| compound | symmetry | case | theory | remark | calculated energy gap [eV] | experiment |
|---|---|---|---|---|---|---|
| LaSb2As3 | P-6m2 | -0.75% biaxial strain in the (10-10) plane | LDA | - | 0.00 | - |
| LiAlPCl | P63mc | - | HSE06 | - | 0.00 | - |
| BaSrHfSnO6 | P4/nmm | - | r2SCAN0 | - | 5.49 | - |
| ordered MgS0.5Se0.5 | P-4m2 | +2% biaxial strain in the (001) plane | LDA | - | 2.60 | - |
| Sn2Ge3Pb3 | Pm | - | LDA | - | 0.00 | - |
| ordered Mg0.5Cd0.5GeO2 | P4mm | on the lattice of MgCdSn2O4 | rev-vdW-DF2 | - | 0.91 | - |
| NbPBr | P-6m2 | -0.5% biaxial strain in the (0001) plane | PBE+D3(BJ) | - | 0.00 | - |
| ZnSiN2 | P3m1 | - | HSE06 | - | 1.88 | - |
| TiSn2S5Se | P3m1 | +1.5% uniaxial strain along [0001] | HSEsol | doubtful: the step to a band edge, which was taken from another method's bands, may not hold here | 0.64 | - |
| ordered Hg0.5Zn0.5S0.5Te0.5 | P3m1 | - | mBJ | - | 0.37 | - |
| ZnIn2O4 | Pnma | -2.4% uniaxial strain along [100] | PBEsol | - | 0.73 | - |
| beta-NaS | P63/mmc | - | PBEsol | - | 1.23 | - |
| CuInW2O8 | C2/c | +2.4% biaxial strain in the (100) plane, other dimensions held | PBEsol | - | 0.68 | - |
| In2GaAlSb4 | P-4m2 | +2% uniaxial strain along [001] | PBE0 | - | 1.26 | - |
| cubic perovskite BaRuO3 | Pm-3m | on the lattice of BaFeO3 | r2SCAN | - | 0.00 | - |
| Y3Sc2AlN6 | P3m1 | - | r2SCAN | - | 0.57 | - |
| ordered PbZr0.5Ti0.5O3 | Fm-3m | - | HSE06 | - | 3.56 | - |
| W2MoCrN4 | Cm | -1.5% biaxial strain in the (100) plane | PBEsol | doubtful | 0.00 | - |
| CsInSe3 | P21/c | on the lattice of CsInTe3 | PBE | - | 1.49 | - |
| KSrCO3F | P-6m2 | +4.5% uniaxial strain along [0001] | PBEsol | - | 4.02 | unstrained KSrCO3F (P-6m2): optical gap 6.36 eV (single crystal, UV transmission cut-off wavelength) |
| zinc-blende Si0.5Ge0.5 | - | +1.12% shear strain between [110] and [001] | HSE06@PBE | - | 1.03 | Si0.5Ge0.5 (alloy, amorphous): optical gap 1.45 eV (film, hydrogenated a-Si,Ge:H, about 50 at.% Ge, glow discharge, Tauc plot) |
| Heusler MnCo2Ga | - | - | LAK | - | 0.00 | band gap 0 eV (L2_1 full Heusler, metallic, no gap) |
| ordered Ga0.5Al0.5As | P3m1 | +3.6% biaxial strain in the (0001) plane | PBE | - | 0.32 | - |
| PbSe | - | ultrathin sheet | LDA | - | 1.11 | - |